First-principles data

When the (11-20) surface of AgIn3 [P-6m2] (6.5 Å film) is calculated with r2SCAN meta-GGA (remark: doubtful: the cells may differ in a second way, such as a distortion that only some of them made, so their differences needn't come from the stated change), the surface energy is 0.4 J/m2.
We ran r²SCAN+rVV10 on the (100) surface of TaNi4Ga [C2/m] (8.5 Å film) and found that its calculated band gap is 0.0 eV.
When an Au-for-Pd substitution in Nb2PdS4Se2 [C2/m] (1 in 5) is calculated with HSE06+D3(BJ), the substitution energy is 1.4 eV.
When an In-for-Si substitution in Pt6Ca2Si3 [P31m] (1 in 9) is calculated with WC (remark: doubtful: it includes the strain energy of another functional's geometry), the substitution energy is 1.6 eV.
We ran r2SCAN meta-GGA on the ordered Mg0.5Zn0.5O (100) surface [Pna21] (11.3 Å film) and found that its ionization energy is 5.7 eV.
When Ir5Fe4V4 [I4/m] is calculated with GGA-PBEsol, the volume is 13 Å³/atom.
When the (100) surface of BaPdSi3 [I4mm] (6.6 Å film) is calculated with r2SCAN meta-GGA, the density of states within about 0.2 eV of the Fermi level is 0.530 states/eV per atom.
When the ordered CuIn0.5Ga0.5SeTe (100) surface [C2] (8.8 Å film) is calculated with r2SCAN meta-GGA, the surface energy is 0.7 J/m2.
When the calcium molybdate (110) surface [I41/amd] (10.4 Å film) is calculated with HSE06 hybrid DFT, the calculated smallest direct gap is 5.292 eV. In the lab, bulk CaMoO4 (tetragonal scheelite, I41/a) shows a band gap of 3.79 eV (powder, UV-vis diffuse reflectance).
When VNbTa2S10 [Pm] is calculated with r²SCAN+D3(BJ), the energy of formation is -0.8 eV/atom.
We ran GGA-PBEsol on the (0001) surface of Li3As [P63/mmc] (15.6 Å film) and found that its surface energy is 0.5 J/m2.
When KRbReBr6 [F-43m] is calculated with PET-OMat-S (machine-learned potential) (remark: not the ground state; doubtful: the cell and its end members may not have kept one structure), the energy of mixing from Rb2ReBr6 and K2ReBr6 in the Fm-3m structure is 0.510 meV/atom.
We ran GGA-PBEsol on Ta6V7 [R-3m] and found that its bulk modulus is 210 GPa.
When ordered Ga0.8Al0.2P0.2Sb0.8 [R3m] is calculated with OFR2 (remark: doubtful: it includes the strain energy of another functional's geometry), the energy of formation is -0.2 eV/atom.
When an Au-for-Co substitution in Co3Rh3Mo2 [P-6m2] (1 in 9) is calculated with r2SCAN meta-GGA, the lattice constant a is 5.346 Å, the lattice constant c is 4.293 Å, the mean distance from the doped site to its 12 nearest neighbours is 2.717 Å and the change in volume per atom is 2.295 %.
When YMoN3 [P21/m] is calculated with HSE06 hybrid DFT, the lattice constant a is 5.540 Å, the lattice constant b is 3.653 Å, the lattice constant c is 7.982 Å, the density is 4.956 g/cm³, the mean distance to the nearest neighbour is 1.930 Å and the β of the conventional cell is 109.8 °.
When the Sc4Mg5 (101) surface [I4/mmm] (8.4 Å film) is calculated with GGA-PBEsol, the surface energy is 1.3 J/m2.
We ran MACE-MPA-0+D3(BJ) (machine-learned potential) on a sheet of HfZr3S8 [P2/m] (1 layer) and found that its energy of formation is -1.6 eV/atom.
We ran GGA-PBEsol on the AuSc (110) surface [Pm-3m] (19.0 Å film) and found that its density of states within about 0.2 eV of the Fermi level is 0.851 states/eV per atom.
When Ga substituting for Ni in NiSi [Pmmn] (1 in 16) is calculated with N12, the substitution energy is 2.7 eV.
We ran r²SCAN+D3(BJ) on a neutral Se vacancy defect (site 3 of 4) in ordered Hf0.6Zr0.4S1.2Se0.8 [P3m1] (45-atom cell, from the pure elements) and found that its defect formation energy is 3.3 eV.
We ran GGA-PBEsol on an Ag-for-Co substitution in cesium cobalt trichloride [P63/mmc] (1 in 6) and found that its lattice constant a is 7.129 Å, its lattice constant c is 5.925 Å, its mean distance from the doped site to its 6 nearest neighbours is 2.645 Å and its change in volume per atom is 2.512 %.
When the InBaLiCl6 (11-20) surface [P312] (9.9 Å film) is calculated with r2SCAN meta-GGA, the electron affinity is 3.9 eV.
When a Ga-for-Ge substitution in CoTiGe [Pnma] (1 in 8) is calculated with GGA-PBEsol, the substitution energy is 0.7 eV.